{"formula": "Ge₂Si", "sg": "P3̄m1", "xc": "PET-OMAD-S (machine-learned potential)", "volume [Å³/atom]": 21.7}
{"formula": "Ga₂CuIn", "sg": "P4/mmm", "xc": "PBEsol", "bulk modulus [GPa]": 68}
{"formula": "BaGa₂H₂", "sg": "P3̄m1", "case": "uniaxial strain ∥ [0001]: -1.5%", "xc": "PBEsol", "remark": "without LO-TO splitting", "top optical phonon [cm-1]": 1391}
{"formula": "Ca₃V₂O₈ (tricalcium divanadate)", "sg": "C2/m", "xc": "r2SCAN", "net moment [μB/atom]": 0.00}
{"formula": "Na₂KVF₆", "sg": "Fm3̄m", "xc": "PBE", "density of states within about 0.2 eV of the Fermi level [states/eV per atom]": 0.750, "spin polarisation near the Fermi level [%]": 100, "largest spin moment on one atom [μB]": 2.034}
{"formula": "WTiS4", "sg": "Imma", "case": "at 20 GPa", "xc": "PBEsol", "density of states within about 0.4 eV of the Fermi level [states/eV per atom]": 0.432}
{"formula": "Ga₅ScN₆", "sg": "R3", "xc": "PBE", "computed smallest direct gap [eV]": 2.252}
{"formula": "MAX-phase Ti₂AlN", "case": "-3% equibiaxial strain in (0001), other strain components zero", "xc": "BLYP", "density of states within about 0.2 eV of the Fermi level [states/eV per atom]": 0.446}
{"formula": "K₅Fe₂VO₆", "sg": "I4̄2d", "xc": "PBE+U", "energy of formation [eV/atom]": -1.71}
{"formula": "MgZnSSe", "sg": "P3m1", "case": "under uniaxial strain of +1.6% in the [0001] direction, other dimensions fixed", "xc": "LDA (VWN)", "computed band gap [eV]": 1.63}
{"formula": "MoO₃ (molybdic oxide)", "case": "free-standing 2D crystal", "xc": "LAK", "electron affinity [eV]": 6.58}
{"formula": "In₂GaN₂As", "sg": "P3m1", "xc": "PET-OMat-S (machine-learned potential)", "lowest optical phonon at the zone centre (negative if imaginary) [cm⁻¹]": 28.64}
{"formula": "TaNb₂C₃", "sg": "Immm", "xc": "PET-MAD-S 1.6 (machine-learned potential)", "volume [Å³/atom]": 11.3}
{"formula": "PtCo₃GeSi₃", "sg": "Pm", "case": "+2.4% equibiaxial strain in (001), other strain components zero", "xc": "PBEsol", "remark": "doubtful: it includes the strain energy of another functional's geometry", "energy relative to the unstrained cell [meV/atom]": 37.66}
{"formula": "Ag₂CrI₆O₁₈", "sg": "R3̄", "xc": "r2SCAN", "net moment [μB/atom]": 0.07}
{"formula": "AgLiTaNbO₆", "sg": "R3", "case": "using the NaLiTaNbO₆ cell parameters", "xc": "PBE", "mean distance to the nearest neighbour [Å]": 1.982, "mean distance from the Ag site to its 6 nearest neighbours [Å]": 2.537}
{"formula": "Li₈NbO₆", "sg": "R3̄", "xc": "WC", "remark": "doubtful", "density of states within about 0.4 eV of the Fermi level [states/eV per atom]": 0.309}
{"formula": "GaCrP", "sg": "P6̄2m", "case": "uniaxial strain ∥ [11̄00]: +0.8%", "xc": "PBEsol", "computed band gap [eV]": 0.00}
{"formula": "In₂SbBi", "sg": "R3m", "case": "biaxially strained by -1.6% in the (0001) plane", "xc": "PBEsol", "energy relative to the unstrained cell [meV/atom]": 4.639, "mean in-plane stress, positive in tension [GPa]": -1.282}
{"formula": "La2CuTiS6", "sg": "Fm-3m", "xc": "RPBE", "density of states within about 0.2 eV of the Fermi level [states/eV per atom]": 0.303}
{"formula": "CuGaO₂ (copper(I) gallium oxide)", "sg": "Cmc2₁", "case": "biaxially strained by -1.5% in the (001) plane", "xc": "PBE", "computed band gap [eV]": 0.00, "measured": "unstrained CuGaO2 (Pna21): band gap 1.47 eV (powder, diffuse reflectance absorption edge)"}
{"formula": "In₃Ga₂AlP₆", "sg": "Cm", "xc": "MACE-MPA-0 (machine-learned potential)", "lowest optical phonon at the zone centre (negative if imaginary) [cm⁻¹]": 63.05}
{"formula": "Fe₂RhCo", "sg": "Cmmm", "case": "+1.5% equibiaxial strain in (100), other strain components zero", "xc": "PBE", "density of states within about 0.2 eV of the Fermi level [states/eV per atom]": 0.830, "spin polarisation near the Fermi level [%]": -68.55, "largest spin moment on one atom [μB]": 3.034}
{"formula": "HfTaNb₂N₄", "sg": "Pmm2", "case": "biaxially strained by -1.5% in the (001) plane", "xc": "LDA", "remark": "doubtful", "energy relative to the unstrained cell [meV/atom]": 10.49}